Within G0W0@r²SCAN, Ba₂BeSiO₂N₂ in C2/m is found to have a calculated band gap by G0W0 of 4.66 eV.
Within G0W0@r²SCAN, caesium astatide in Pm-3m is found to have a calculated band gap by G0W0 of 5.16 eV.
Within G0W0@r²SCAN, beta-GaS in P63/mmc is found to have a calculated band gap by G0W0 of 2.77 eV. In experiments on it, the band gap is 2.53 eV.
CaYAlO4 in I4mm was studied in G0W0@r²SCAN, where its calculated band gap by G0W0 equals 6.09 eV.
LiTlBa2Mg4W2O8(PO4)4 in C2 was studied in G0W0@r²SCAN, where its calculated band gap by G0W0 equals 4.15 eV.
Within G0W0@r²SCAN, AlB3O6 in C2/m is found to have a calculated band gap by G0W0 of 8.86 eV.
Cs2RbAl2AsSe3 in Pnma was studied in G0W0@r²SCAN, where its calculated band gap by G0W0 equals 2.93 eV.
PbSn9O20 in Cmmm was studied in G0W0@r²SCAN, where its calculated band gap by G0W0 equals 2.85 eV.
PtBr₂F₂ in Cmmm was studied in G0W0@r²SCAN, where its calculated band gap by G0W0 equals 1.93 eV.
Hg3Cd4O6(OH)Cl in P2/m was studied in G0W0@r²SCAN, where its calculated band gap by G0W0 equals 2.41 eV.
Within G0W0@r²SCAN, Ba₆CaZr(BO₃)₆ in R-3 is found to have a calculated band gap by G0W0 of 7.13 eV.
gallium(II) selenide in P-6m2 was studied in G0W0@r²SCAN, where its calculated band gap by G0W0 equals 1.90 eV. Measurements on GaSe (P-6m2) find a band gap of 2.0 eV (300 K).
LiZnSnSbO₆ in R3 was studied in G0W0@r²SCAN, where its calculated band gap by G0W0 equals 4.04 eV.
tungstic oxide in Pnma was studied in G0W0@r²SCAN, where its calculated band gap by G0W0 equals 2.80 eV. Experimentally, WO3 (P21/c) has a band gap of 2.6 eV (bulk).
Within G0W0@r²SCAN, SnMoO₄F₂ in P-1 is found to have a calculated band gap by G0W0 of 5.82 eV.
Nb₅V₇O₃₀ in Pm was studied in G0W0@r²SCAN, where its calculated band gap by G0W0 equals 3.11 eV.
Cs₂NaAlAs₂ in Ibam was studied in G0W0@r²SCAN, where its calculated band gap by G0W0 equals 2.52 eV.
Cs₂Ba₂SrO₄ in R3m was studied in G0W0@r²SCAN, where its calculated band gap by G0W0 equals 3.00 eV.
Within G0W0@r²SCAN, K₂Ba₂O₃ in R-3m is found to have a calculated band gap by G0W0 of 4.27 eV.
Ge₇Se₁₂F₄ in P-4 was studied in G0W0@r²SCAN, where its calculated band gap by G0W0 equals 3.10 eV.
Within G0W0@r²SCAN, Bi₂MoO₅Cl₂ in C2/m is found to have a calculated band gap by G0W0 of 3.90 eV.
Within G0W0@r²SCAN, Li2MgB4C4 in P2/c is found to have a calculated band gap by G0W0 of 2.01 eV.
Within G0W0@r²SCAN, cadmium(II) fluoride in P4₂/mnm is found to have a calculated band gap by G0W0 of 6.52 eV. In the lab, CdF2 (Fm-3m) shows a band gap of 8.0 eV (approximate).
HgOS in R-3m was studied in G0W0@r²SCAN, where its calculated band gap by G0W0 equals 3.44 eV.